First-principles data

Task: estimate the r2SCAN+D3(BJ) result for a nanosheet of 2H-tungsten disulfide in P63/mmc (1 layer).
Answer: cleavage energy E_cl 0.46 J m⁻²

Q: What does PBEsol give for a thin (010)-oriented layer of Li2Ga (about 9 Å thick, with Zn for the outermost Li)?
A: The ⟨d_NN⟩ is 2.624 Å, the vertical distance between the top and bottom atoms is 7.776 Å and the separation between a replacement atom and the closest atom in the rest of the thin film is 2.621 Å.

Q: What does PBE+D3(BJ) give for a bismuth-for-vanadium substitution (Bi_V) in trigonal MoVS3Se in P3m1 (1 in 4)?
A: The cell parameter a is 3.270 Å, the c lattice constant is 11.92 Å, the average distance from the dopant site to its 6 nearest neighbors is 2.632 Å and the relative change in volume per atom is 5.755 %.

Q: What does PBE give for orthorhombic Mg7GeN6 in Ibam?
A: The mean atomic volume is 12.1 Å³ per atom.

When MgAl2O4 (Fd-3m) is measured, the volume is 9.45 Å³/atom (diffraction).
Q: What does rigid-ion Morse (force field) give for normal spinel magnesium aluminate?
A: The mean atomic volume is 9.4 Å³ per atom.

Task: estimate the RPBE result for rhombohedral GeCSi6 in R3.
Answer: average DOS within approximately ±0.4 eV of the Fermi level 0.146 states/eV per atom

In experiments on CdO (Fm-3m), the mean surface energy is 0.5 J/m² (rough surface enthalpy from heat of dissolution of powder, heat of solution calorimetry).
Task: estimate the PBE+SOC result for the zinc-blende cadmium oxide(110) surface (9.0 Å film) (remark: doubtful: it includes the strain energy of another functional's geometry).
Answer: surface energy γ 0.89 J m⁻²

Q: What does PET-OMat-S (machine-learned potential) give for the rhombohedral InAlPAs(11-20) surface in R3m (8.1 Å film)?
A: The surface energy γ is 0.63 J m⁻².

Task: estimate the PBEsol result for trigonal Ge11Si in P3m1.
Answer: cell parameter a 4.005 Å and c lattice constant 19.61 Å

Task: estimate the LDA result for the rhombohedral Al2AsSb(11-20) surface in R3m (4.2 Å film) (remark: doubtful: it includes the strain energy of another functional's geometry).
Answer: surface energy γ 0.66 J m⁻²

Q: What does PBE give for the (10-10) surface of VMoAs2 in P-3m1 (11.4 Å film)?
A: The ⟨d_NN⟩ is 2.469 Å, the slab thickness between the outermost nuclei is 10.67 Å and the minimum nearest-neighbour distance is 2.379 Å.

Task: estimate the PBE result for Ni substituting for Zn (site 2 of 2) in MgCd3Zn4O8 in P3m1 (25% Ni).
Answer: calculated energy gap between occupied and unoccupied states 0.000 eV

Task: estimate the HSE06 result for hexagonal Ge3Si3N8 in P-6.
Answer: calculated E_g 4.68 eV

Task: estimate the r²SCAN result for a gold-for-copper substitution (AuCu) in orthorhombic MgCuAl2 in Cmcm (25% Au).
Answer: cell parameter a 4.013 Å, unit cell dimension b 9.263 Å, c lattice constant 7.147 Å, average distance from the dopant site to its 9 nearest neighbors 2.669 Å and relative change in volume per atom 2.651 %

Q: What does PBEsol give for RuIrO4 in P-421m?
A: The average DOS within approximately ±0.4 eV of the Fermi level is 0.487 states/eV per atom.

Task: estimate the HSE06@PBE result for hexagonal CdZn2Se3 in P63mc.
Answer: calculated smallest direct gap 1.784 eV

Q: What does PBE give for the MnP-type chromium phosphide(100) surface (5.3 Å film) (remark: doubtful)?
A: The average DOS within approximately ±0.2 eV of the Fermi level is 1.107 states/eV per atom.

When SnO2 (P42/mnm) is measured, the electron affinity is 4.9 eV.
Task: estimate the LAK result for the anatase-type tin dioxide(001) surface (5.2 Å film).
Answer: electron affinity (EA) 6.58 eV

Q: What does MACE-MPA-0 (machine-learned potential) give for the (010) surface of IrGe in Pnma (7.1 Å film)?
A: The surface energy γ is 1.43 J m⁻².

Q: What does r²SCAN give for the hexagonal nickel antimonide(11-20) surface (5.9 Å film)?
A: The average DOS within approximately ±0.4 eV of the Fermi level is 0.628 states/eV per atom.

Q: What does PBE+D3(BJ) give for a sheet of P2Se3 in P21/c (1 layer)?
A: The calculated smallest direct gap is 1.976 eV.

Task: estimate the PBE result for NbAu3 in Fm-3m (remark: doubtful: the cell and its end members may not have kept one structure).
Answer: ΔH_mix from the Im-3m end members Nb and Au -48.98 meV/atom

Q: What does PBE give for a thin (110)-oriented layer of boron nitride (BN) (about 9 Å thick, with Al for the outermost B)?
A: The ionization potential is 2.79 eV.

Q: What does PBEsol give for the rhombohedral HgZnTe2(11-20) surface in R3m (6.7 Å film)?
A: The surface energy γ is 0.25 J m⁻².

Q: What does PBEsol give for Cd2NF in R-3m?
A: The average DOS within approximately ±0.2 eV of the Fermi level is 0.158 states/eV per atom and the average Fermi velocity is 2.292 10⁵ m/s.

Task: estimate the HSEsol result for the rhombohedral Al3InAsSb3(11-20) surface in R3m (8.7 Å film).
Answer: calculated smallest direct gap 0.995 eV

Task: estimate the PBE result for the trigonal Al3PAsSb(11-20) surface in P3m1 (4.1 Å film).
Answer: electron affinity (EA) 3.69 eV

Q: What does PBEsol give for the monoclinic Co2GeSi(100) surface in P21 (4.5 Å film)?
A: The work function Φ is 4.63 eV.

Task: estimate the SevenNet-0 (machine-learned potential) result for orthorhombic InGaO3 in Pna21.
Answer: formation energy per atom -1.68 eV atom⁻¹

Q: What does PET-MAD-S 1.6 (machine-learned potential) give for the orthorhombic Ta2NbGe6(001) surface in C222 (6.7 Å film)?
A: The surface energy γ is 1.72 J m⁻².

Task: estimate the PBE result for orthorhombic Al4PAs3 in Amm2.
Answer: cell parameter a 4.018 Å, unit cell dimension b 8.032 Å and c lattice constant 11.35 Å

Q: What does LDA give for hexagonal CaCuP in P63/mmc?
A: The average DOS within approximately ±0.4 eV of the Fermi level is 0.199 states/eV per atom.